Computed values

As measured, unstrained Ba3SnO (Pm-3m) has a volume of 32.34 Å³/atom (diffraction). Calculations on cubic antiperovskite Ba3SnO (-3% uniaxial strain along [001]) with MACE-MPA-0 (machine-learned potential) yield a volume per atom of 32.7 Å^3/atom. With HSE06, we obtain for Cs2SiH6 (Fm-3m) a volume per atom of 17.3 Å^3/atom. Experiment gives LuTl3 (Pm-3m) a volume of 25.18 Å³/atom (diffraction). With PBEsol, we obtain for LuTl3 (Pm-3m) a volume per atom of 25.1 Å^3/atom. Experimentally, C18H10Cl2 (P-1) at ambient pressure has a volume of 10.80 Å³/atom (293 K, diffraction). Calculations on C18H10Cl2 (P-1) (at 1 GPa) with r²SCAN+D3(BJ) yield a volume per atom of 9.7 Å^3/atom. With PBEsol, we obtain for CoMo11 (Immm) a volume per atom of 15.0 Å^3/atom. With r²SCAN+rVV10, we obtain for TiNi6Si (P4/mmm) a volume per atom of 10.8 Å^3/atom. With PBEsol, we obtain for SrPd2AsP3 (Imm2) a volume per atom of 19.8 Å^3/atom. With HSE06, we obtain for CaZnTi4O8 (Amm2) a volume per atom of 10.2 Å^3/atom.